Calculated properties

DFT-LDA gives massicot (lead(II) oxide) a theoretical energy band gap of 1.89 eV. Experiment gives it a band gap of 2.8 eV (massicot).
GGA-PBEsol gives Fr3HBr2 in P-3m1 a mean atomic volume of 43.7 A^3/atom.
TM gives TiFeO3 in Amm2 a total magnetic moment per atom of 0.80 μB/atom.
SCAN gives Ga2Al in P4/mmm an average vF of 11.12 10⁵ m/s.
GGA-PBEsol predicts that Cd2GeS4 in I-4 has a softest optical mode frequency at q = 0 (negative if unstable) of 64.09 1/cm.
GGA-PBEsol predicts that LiTlRuH6 in P312 has a mean atomic volume of 10.3 A^3/atom.
PET-OMat-S (machine-learned potential) gives Hf2ZnN in P63/mmc (at 3 GPa) a mean atomic volume of 15.4 A^3/atom.
HISS gives InBNAs in R3m (+4.5% shear strain between [1-100] and [0001]) (remark: doubtful) a theoretical lowest direct bandgap of 0.490 eV.
r2SCAN+rVV10 predicts that cubic perovskite lanthanum ferrite has a mean atomic volume of 11.6 A^3/atom. As measured, LaFeO3 (Pnma) has a volume of 12.10 Å³/atom (50 K, diffraction).
rVV10 predicts that CrAlSe3 in Cmc21 (remark: without LO-TO splitting) has a highest phonon wavenumber at q = 0 (without LO–TO splitting) of 389 1/cm.
GGA-PBEsol gives scheelite-type lutetium orthovanadate a theoretical energy band gap of 2.55 eV. Measurements on LuVO4 (I41/amd) find a band gap of 3.8 eV (single crystal).
r2SCAN+rVV10 predicts that VPtNi in P-6m2 has a ΔEf of -0.36 eV per atom.
GGA-PBEsol predicts that Ti3Zn2Ga in P-3m1 has a DOS near EF (about ±0.2 eV) of 0.920 states/eV per atom, a direction-averaged Drude plasma frequency of 2.856 eV, a basal-plane Drude plasma energy ħω_p of 2.814 eV, a c-axis Drude plasma frequency of 2.937 eV, a ρ × λ (directional average) of 14.28 10⁻¹⁶ Ω m² and a ρλ perpendicular to the c-axis of 14.63 10⁻¹⁶ Ω m².
evGW@r2SCAN gives Ba2ZrHfO6 in P4/mmm a theoretical energy band gap of 5.16 eV.
r²SCAN gives LiCaCoH6 in F-43m (+2% biaxial strain in the (110) plane, other dimensions held) a mean nearest-neighbour (NN) spacing of 1.718 angstrom, a shortest Ca–X distance (X in the first shell) of 2.396 angstrom and a longest center-to-vertex distance in the Ca coordination polyhedron of 2.440 angstrom.
GGA-PBEsol gives CsCdGaCl6 in P312 a bulk modulus B0 of 18 GPa.